First-principles data

Calculations on a gallium-on-tin substitution (GaSn) in SnF₄ (space group I4/mmm) (1 out of 5) with PBE+D3(BJ) yield a theoretical widest gap near the Fermi level of 3.385 eV and a theoretical gap between filled and empty levels of 0.000 eV.
Calculations on the (001) face of osbornite (TiN) (8.4 Å thick layer) with DFT (PBEsol) yield a surface energy of 1.56 J/m2.
With PBE+D3(BJ), we obtain for Ga₄Te₂SeS (space group P3m1) a bulk modulus of 30 GPa.
Experimentally, MoSSe (P3m1) has a band gap of 1.96 eV (film, 1 layer, 13 K, scanning tunnelling spectroscopy). With HSE06@PBE, we obtain for a 2D slab of 3R-MoSSe (2 monolayers) a theoretical band gap of 1.42 eV.
When bulk HgSe (F-43m) is measured, the band gap is 0.0 eV (zero-gap material). Calculations on the (110) face of zinc-blende HgSe (space group F4̄3m) (6.7 Å thick layer) with hybrid DFT (HSE06) yield a theoretical smallest direct gap of 1.383 eV.
Calculations on a (110) film of InSb (about 9 Å thick, with As for the outermost Sb) with DFT (PBE) yield a theoretical smallest direct gap of 0.706 eV.
Calculations on a (111) surface slab of Pt (approx. thickness 12 Å, Al instead of the outermost Pt) with DFT (PBE) yield a density of states within about 0.2 eV of the Fermi level of 0.632 states/eV per atom.
Calculations on the (112̄0) face of B₂NP (space group R3m) (4.3 Å thick layer) with DFT (LDA) yield a mean distance to the nearest neighbour of 1.600 Å, a distance between the film's outermost nuclei of 3.577 Å and a shortest distance between two atoms of 1.436 Å.
Calculations on V2WTa3C6 (space group P-6) with DFT (PBEsol) (remark: doubtful: the cell and its end members may not have kept one structure) yield an energy of mixing from VTaC2 and WTaC2 in the P-6 structure of 9.606 meV/atom.
With PBE+rVV10L, we obtain for a neutral Cu interstitial in SnCSi6 (space group P-42m) (32-atom cell, from the pure elements) (remark: doubtful: it includes the strain energy of another functional's geometry) a formation energy of 0.06 eV.
With DFT (PBE), we obtain for the (110) surface of AlScGaN3 (space group I4mm) (6.5 Å film) an electron affinity of 2.62 eV.
Calculations on a neutral cadmium vacancy (VCd) in AlCdTi₄C₂ (space group P6̄m2) (cell size N_atoms = 32) with DFT (PBE) yield a density of states within about 0.4 eV of the Fermi level of 0.547 states/eV per atom.
Calculations on In₂HgS₄ thiospinel with DFT (PBE) yield a formation energy of -0.45 eV/atom.
With DFT (PBE), we obtain for a magnesium-on-zinc substitution (MgZn) in Cr₂ZnS₄ (space group I4₁/amd) (1 out of 4) a substitution energy of -1.11 eV.
With DFT (LDA), we obtain for neutral antisite sulfur on the selenium sublattice (SSe) (site 4 of 4) in MoWS₂Se₂ (space group Pm) (pure-element reservoirs, 24-atom supercell) (remark: doubtful: it includes the strain energy of another functional's geometry) a formation energy of -0.74 eV.
With r2SCAN+D3(BJ), we obtain for a neutral sulfur vacancy (VS) (site 1 of 4) in ordered Hf₀.₇₅Ti₀.₂₅S₂ (space group P2/m) (cell size N_atoms = 24) (remark: doubtful) a net spin moment of the cell of 1.999 μB and a largest spin moment on one atom of 0.715 μB.
With DFT (LDA), we obtain for the (100) surface of IrSbS (space group Pmn21) (3.8 Å film) a mean distance to the nearest neighbour of 2.353 Å, a distance between the film's outermost nuclei of 2.779 Å and a shortest distance between two atoms of 2.237 Å.
With PBE+D3(BJ), we obtain for a chlorine-on-selenium substitution (ClSe) (site 2 of 3) in MoWSSe₃ (space group P3m1) (1 out of 12) (remark: doubtful) a net spin moment of the cell of 0.131 μB and a largest spin moment on one atom of 0.032 μB.
With DFT (r2SCAN), we obtain for a sulfur-on-nitrogen substitution (SN) (site 2 of 4) in Si₂GeN₄ (space group P2₁/m) (1 out of 16) (remark: doubtful: it includes the strain energy of another functional's geometry) a substitution energy of 4.95 eV.
Calculations on neutral interstitial lithium (Liᵢ) in CdI2-type MgCl₂ (27-atom host supercell, Mg-rich regime) with optB88-vdW (remark: doubtful: it includes the strain energy of another functional's geometry) yield a formation energy of 1.66 eV.
With DFT (r2SCAN), we obtain for SnCuAg (space group I4/mmm) a lattice constant a of 4.184 Å, a lattice constant c of 12.63 Å, a density of 8.716 g/cm³, a mean distance to the nearest neighbour of 2.712 Å and a shortest distance between two atoms of 2.692 Å.
With BLYP, we obtain for Tl₂Na₈ClF₇Br₂ (space group Pm) (remark: doubtful: it includes the strain energy of another functional's geometry) a formation energy of -2.33 eV/atom.
Calculations on a fluorine-on-nitrogen substitution (F_N) (next to 6 Mo) in Mo₃VN₄ (space group P3̄m1) (biaxial ε∥ = -1% on (0001), 25% F) with DFT (LDA) yield a density of states within about 0.4 eV of the Fermi level of 0.504 states/eV per atom.
In experiments on Al2YSi2 (P-3m1), the band gap is 0 eV (CaAl2Si2 type, a metal, no gap). Calculations on Al₂YSi₂ (space group P3̄m1) with r2SCAN+SOC yield a theoretical band gap of 0.00 eV.
With DFT (PBEsol), we obtain for cubic BaCl₂ a theoretical band gap of 5.55 eV.
Calculations on Pd₃Ni₂MnGe₃ (space group Amm2) with DFT (PBEsol) yield a density of states within about 0.4 eV of the Fermi level of 0.387 states/eV per atom, a spin polarisation near the Fermi level of -27.36 %, a largest spin moment on one atom of 3.568 μB and an energy of mixing from MnPdGe and NiPdGe in the P-62m structure of 14.68 meV/atom.
Calculations on ordered GaP₀.₅As₀.₅ (space group Pmn2₁) with GFN1-xTB (tight binding) yield an elastic Debye temperature of 317.8 K.
As measured, bulk SiC (3C, F-43m) has a smallest direct gap of 6.0 eV (298 K). Calculations on the (101̄0) face of 2H-SiC (H-terminated 13.3 Å slab) with HSE06@PBE yield a theoretical smallest direct gap of 3.990 eV.
With DFT (PBEsol), we obtain for β-FeP₄ (space group C2/c) a shortest distance between two atoms of 2.167 Å.
With RPBE, we obtain for the (110) surface of RbAu (space group Pm-3m) (11.9 Å film) an ionization energy of 3.44 eV.
Calculations on neutral antisite arsenic on the iron sublattice (AsFe) in Fe₂KAs₂ (space group I4/mmm) (pure-element reservoirs, 25-atom supercell) with MACE-MPA-0 (machine-learned potential) yield a formation energy of 1.22 eV.
Calculations on FeMnVTi (space group P4mm) with DFT (PBEsol) yield a lattice constant a of 2.872 Å, a lattice constant c of 5.771 Å, a density of 7.313 g/cm³, a mean distance to the nearest neighbour of 2.470 Å and a shortest distance between two atoms of 2.440 Å.